r2SCAN run on AgInTeSe (I212121) finished: average volume per atom = 30.9 Å^3/atom
r2SCAN run on Pr4Te3Se (R-3m, #166) finished: average volume per atom = 31.6 Å^3/atom
r²SCAN+U run on Cu8CoAl15O32 (C2/m, #12) finished: maximum magnetic moment on an individual atom = 0.74 μ_B, J_s = 0.00 T, ferromagnetic stabilization energy relative to the lowest competing magnetic order = -5 meV per magnetic atom
r2SCAN run on NdPd3S4 (Pm-3n) finished: density = 6.43 g cm⁻³, energy relative to competing phases = -25 meV atom⁻¹, density of states at the Fermi level = 0.43 per eV per atom
r2SCAN run on La6Fe9Al4As (I4/mcm, #140) finished: average volume per atom = 20.3 Å^3/atom
r2SCAN run on rock salt RhN finished: E_f = 0.79 eV per atom
r2SCAN run on BaSiO3 (C2/c, #15) finished: total (electronic + ionic) dielectric constant = 7.7; vs measured: BaSiO3 (P212121): static permittivity = 11.1 (polycrystal, 92.4% dense, Hakki-Coleman resonator)
r2SCAN run on HgZn2O3 (Fdd2, #43), neon at an interstitial site finished: change in cell volume induced by one extra neon atom = 11.9 Å^3, change in total magnetic moment of the cell on adding one Ne atom = 0.00 μ_B
r²SCAN+rVV10 run on Hg4SiSe6 (Cc, #9), (001) surface plane finished: surface energy per unit area = 0.36 J m-2
r²SCAN+U run on LiMg3VO5 (Cm) finished: G = 121 GPa, Young's modulus (Y) = 290 GPa
r2SCAN run on LiNbWO6 (R3, #146) finished: K_0 = 85 GPa
DD-r²SCANH run on TmOCl (R-3m, #166) (remark: 4f levels left out) finished: DD-r2SCANH minimum direct gap minus fundamental gap = 0.42 eV